Simulation summary

At the r2SCAN level, AlB2-type tantalum diboride (remark: without LO-TO splitting) shows a highest zone-center phonon of 812 cm-1.
At the PW91 level, Fe2BiSbO6 (Cm) (-1% (100) biaxial strain) shows a magnetic moment of 1.0 μB/atom.
According to HSE03, ordered Sr0.5Ba0.5TiO3 (P4/mmm) has a calculated smallest direct gap of 3.289 eV. As measured, Sr0.5Ba0.5TiO3 (alloy, Pm-3m) has a smallest direct gap of 3.96 eV (film, optical transmittance).
According to PET-OMAD-S (machine-learned potential), MoZr2C2N (P3m1) (remark: without LO-TO splitting) has a highest zone-center phonon of 626 cm-1.
According to rev-vdW-DF2, WMoSe2Te2 (P3m1) (+2% biaxial strain in the (0001) plane, other dimensions held) has a hole mass (harmonic mean over directions) of 0.974 m_e and a mean in-plane stress, positive in tension of 3.455 GPa.
At the EAM (force field) level, CrB-type NiZr (external pressure of 15 GPa) (remark: doubtful: it relaxed to a cell whose proportions differ from the given one's by over 8%) shows a volume of 14 Å³/atom. In experiments on NiZr (Cmcm) at ambient pressure, the volume is 16.65 Å³/atom (diffraction).
At the MACE-MPA-0 (machine-learned potential) level, SbNbS4 (I-4) shows a lowest optical phonon at the zone centre (negative if imaginary) of -26.81 cm⁻¹.
At the MACE-MPA-0 (machine-learned potential) level, Ag3V (Pm-3m) (uniaxial [111] strain of -1%) shows an energy relative to the unstrained cell of 0.545 meV/atom and a uniaxial stress, positive in tension of -0.993 GPa.
At the r2SCAN level, face-centered cubic palladium shows a density of states within about 0.2 eV of the Fermi level of 2.073 states/eV per atom, a mean Fermi velocity of 2.919 10⁵ m/s, a Drude plasma energy (mean over directions) of 7.285 eV and a resistivity times mean free path, ρλ (mean over directions) of 4.452 10⁻¹⁶ Ω m². In the lab, it shows a plasma energy of 5.67 eV (from infrared Drude fit, optical).
At the LDA level, CuSr2O4 (I4/mmm) (uniaxial [001] strain of -1.5%) shows a calculated band gap of 0.0 eV.
At the MACE-MPA-0 (machine-learned potential) level, a sheet of WReS4 (+2% uniaxial strain along a shortest lattice vector, other dimensions held) shows an energy relative to the unstrained cell of 4.662 meV/atom and a uniaxial stress, positive in tension of 2.446 N/m.
According to MACE-MPA-0+D3(BJ) (machine-learned potential), ordered MgS0.5Te0.5 (P3m1) (+2% (11-20) biaxial strain) has an energy relative to the unstrained cell of 4.054 meV/atom and a mean in-plane stress, positive in tension of 1.214 GPa.
At the r2SCAN level, cadmium diarsenide (I4122) (+3% (001) biaxial strain) shows a volume of 26 Å³/atom.
At the PBEsol level, Co4HfSc (F-43m) shows a formation energy of -0.4 eV/atom.
According to LDA, Ge7Se6Te (C2/m) has a volume of 22 Å³/atom.
According to r2SCAN, B2CS (R3m) has a hole mass (harmonic mean over directions) of 0.388 m_e.